formula; symmetry; system; functional; remark; cell volume per atom [Å^3/atom]; lab value
rock-salt tin monosulfide; -; -; DFT-PBEsol; -; 23.7; volume = 24.39 Å³/atom (diffraction)
PdNi; R-3m; -; DFT-PBE; -; 13.3; -
Fe2Pt3Co3; P4mm; +2.4% isotropic strain within the (001) plane; DFT-PBEsol; -; 12.7; -
HfSnO4; Cmmm; -2.25% isotropic strain within the (001) plane; PET-OMat-S (machine-learned potential); -; 12.3; -
BeZn3Te4; Cm; under uniaxial strain of +2% in the [001] direction; DFT-PBE; -; 28.0; -
GeSiC2; P3m1; +3.6% isotropic strain within the (11-20) plane; DFT-r2SCAN; -; 11.8; -
Zr2CoNiIn; Cmmm; +0.75% isotropic strain within the (001) plane; PET-OMat-S (machine-learned potential); -; 17.3; -
SiGe; Pmma; -3% isotropic strain within the (010) plane; DFT-PBEsol; -; 20.6; -
SnWO5; Pm; -; PET-OMat-S (machine-learned potential); -; 14.2; -
HfZr2O6; Immm; -; MACE-MPA-0 (machine-learned potential); -; 11.3; -
Co2AlSi2; P-3m1; -; MACE-MPA-0 (machine-learned potential); -; 12.4; -
antimony trioxide; P-3m1; -; DFT-PBEsol; -; 13.9; Sb2O3 (Fd-3m): volume = 17.34 Å³/atom (diffraction)
RbK2Mn2F7; I4/mmm; +1.5% biaxial strain in the (001) plane; MACE-MPA-0 (machine-learned potential); not the ground state; 17.4; -
ZrSiC2; Cm; -; PET-OMat-S (machine-learned potential); -; 12.3; -
SnZnS2; Pm; -4.5% isotropic strain within the (010) plane; rev-vdW-DF2; -; 23.1; -
LaAgPb5; P4/mmm; -; DFT-PBE; -; 31.0; -
AuHg3; Pm-3n; -; PET-OMat-S (machine-learned potential); -; 23.1; -
MgSnGe2O4; I4mm; -; DFT (LDA); -; 14.8; -
Ge3Si; R-3m; +1% isotropic strain within the (0001) plane; PET-MAD-S 1.6 (machine-learned potential); -; 22.5; -
Pb2HfSnO6; P4/mmm; at 15 GPa; DFT-r2SCAN; -; 12.8; -
TaMoIn6; P4/mmm; -; SevenNet-l3i5 (machine-learned potential); -; 20.7; -
TaGeSi; I4mm; under uniaxial strain of +2% in the [110] direction; PET-OMat-S (machine-learned potential); -; 15.9; -
ZnCd3Te4; P-43m; under uniaxial strain of -3.6% in the [110] direction; DFT-PBE; -; 34.4; -
ZnSe; P6222; -; PBE+D3(BJ); -; 20.4; ZnSe (F-43m): volume = 22.76 Å³/atom (diffraction)